Calculated properties

Q: What does LDA+U give for GdAu2Mg (Fm-3m) (on the lattice of GdAu2Li)?
A: The magnetic moment per atom is 1.82 μ_B/atom.

Task: estimate the LDA result for α-MoB2 (P6/mmm).
Answer: calculated band gap Eg 0.00 eV
Measurements on it find a band gap of 0 eV (hexagonal, metallic, no gap).

Q: What does MN12-SX give for MgGeAs2 (P-4m2)?
A: The density of states within about 0.2 eV of the Fermi energy is 0.041 states/eV per atom.

Q: What does HSE give for the silver hafnium fluoride Ag3HfF7 (Cm) (under uniaxial strain of -1.2% in the [100] direction)?
A: The calculated lowest direct bandgap is 3.442 eV.

Task: estimate the GGA-PBEsol result for CaLaPd2As2 (P-3m1).
Answer: density of states within about 0.2 eV of the Fermi energy 0.315 states/eV per atom

Q: What does GGA-PBEsol give for intermetallic PtPd2Al (P4/mmm) (remark: without LO-TO splitting)?
A: The ω_max(Γ) is 240 cm⁻¹.

Task: estimate the r²SCAN result for RuNi3Cu4 (Cmm2) (+3.38% shear strain between [010] and [100]).
Answer: density of states within about 0.2 eV of the Fermi energy 0.922 states/eV per atom, spin polarization around the Fermi energy -49.11 % and largest local spin magnetic moment μ_spin 1.038 μB

Q: What does LDA give for Sc2GeTe (P3m1)?
A: The calculated band gap Eg is 0.00 eV.

Task: estimate the r2SCAN+D3(BJ) result for TaPt4S7Se3 (P3m1).
Answer: density ρ 7.963 g/cm^3, average nearest-neighbor distance ⟨dNN⟩ 2.432 Å, unit-cell parameter a 3.559 Å, c lattice constant 27.05 Å and average distance from the Pt site to its 6 nearest neighbors 2.412 Å

Task: estimate the rev-vdW-DF2 result for Zr2Ti2CN3 (R-3m).
Answer: average volume per atom 11.0 Å³ per atom

Q: What does GGA-PBEsol give for filled skutterudite Fe4CaSb12?
A: The calculated band gap Eg is 0.00 eV.
When Fe4CaSb12 (Im-3) is measured, the band gap is 0 eV (filled skutterudite, a metal, no gap).

Q: What does HSE give for AlLaTeSe (Pm) (-2.25% strain along [010], no Poisson relaxation)?
A: The calculated band gap Eg is 0.61 eV.

Task: estimate the MS2 result for the calcium titanium bismuth oxide Ca2TiBiO6 (R3) (using the Ca2SnBiO6 cell parameters).
Answer: density of states within about 0.2 eV of the Fermi energy 0.374 states/eV per atom

Q: What does GGA-PBEsol give for the hafnium tantalum titanium oxide HfTaTi2O8 (C2/m) (+4.5% (001) biaxial strain, out-of-plane dimension fixed)?
A: The magnetic moment per atom is 0.08 μ_B/atom.

Q: What does PET-OMAD-S (machine-learned potential) give for Sn6S2SeTe3 (Pmmm)?
A: The minimum optical phonon frequency ω_min at the Γ point (imaginary modes negative) is -102.1 cm⁻¹.

Q: What does r²SCAN give for intermetallic TiGa2 (Cmmm) (under uniaxial strain of +2.4% in the [010] direction)?
A: The unit-cell parameter a is 3.836 Å, the lattice parameter b is 12.43 Å, the c lattice constant is 3.932 Å, the density ρ is 6.634 g/cm^3, the average nearest-neighbor distance ⟨dNN⟩ is 2.670 Å and the shortest bond length from Ti to its first coordination sphere is 2.686 Å.

Task: estimate the r²SCAN result for intermetallic Mg7In (P-6m2).
Answer: density of states within about 0.2 eV of the Fermi energy 0.384 states/eV per atom

Task: estimate the GLLB-SC result for Ba4Ca2SnGeTe8 (C2/m) (+4.5% shear strain between [001] and [010]) (remark: doubtful).
Answer: hole effective mass mh* harmonically averaged over directions 0.820 m₀

Q: What does HSE give for Ta2LuYN4O2 (Fmm2)?
A: The calculated band gap Eg is 1.82 eV.

Q: What does HSE give for Cs2TeO2F4 (I4/mmm) (at 1 GPa) (remark: doubtful: two programs disagree under PBEsol)?
A: The average volume per atom is 21.2 Å³ per atom.

Task: estimate the GGA-PBEsol result for the rubidium lanthanum sulfide RbLaS2 (R-3m).
Answer: average volume per atom 29.7 Å³ per atom
Measurements on it find a volume of 30.54 Å³/atom (293 K, diffraction).

Task: estimate the revTPSS result for LaGeO2Br (I4mm).
Answer: average volume per atom 18.1 Å³ per atom

Task: estimate the r2SCAN+D3(BJ) result for C10H12N2 (Cc) (at 1.5 GPa).
Answer: unit-cell parameter a 4.720 Å, lattice parameter b 16.56 Å, c lattice constant 9.802 Å, density ρ 1.399 g/cm^3, average nearest-neighbor distance ⟨dNN⟩ 1.126 Å and shortest bond length from H to its first coordination sphere 1.039 Å
Measurements on C10H12N2 (Cc) find a = 5.113, b = 16.402, c = 10.171 Å (single crystal, 100 K, single-crystal X-ray diffraction, on the paper's own axes).

Q: What does HSE give for ordered RuSi0.75Ge0.25 (R3)?
A: The unit-cell parameter a is 6.648 Å, the c lattice constant is 8.246 Å, the density ρ is 8.858 g/cm^3, the average nearest-neighbor distance ⟨dNN⟩ is 2.380 Å, the shortest bond length from Ge to its first coordination sphere is 2.407 Å and the maximum first-shell Ge–neighbour separation r_max is 2.944 Å.